DFT results

Ir<sub>2</sub>NiSi<sub>4</sub>Ti (Pm), +1.12% shear deformation between [100] and [010]
functional: PBE
DOS within ~0.2 eV of E<sub>F</sub>: 0.561 states/eV per atom
strain energy: 0.168 meV/atom
tangential stress: 0.334 GPa

β-quartz silica, uniaxially strained by +2% along [0001], zero transverse strain
functional: PET-OMAD-S (machine-learned potential)
strain energy: 3.272 meV/atom
stress along the uniaxial loading direction (positive for tension): 3.760 GPa

rutile HfO2 (P42/mnm)
functional: HSE06
theoretical energy band gap: 5.7 eV
measured: HfO2 (phase not stated): band gap = 5.65 eV (300 K)

hexagonal gadolinium oxide (P-3m1)
functional: rigid-ion Morse (force field)
volume per atom: 15 A^3/atom
measured: Gd2O3 (Ia-3): volume = 15.70 Å³/atom (diffraction)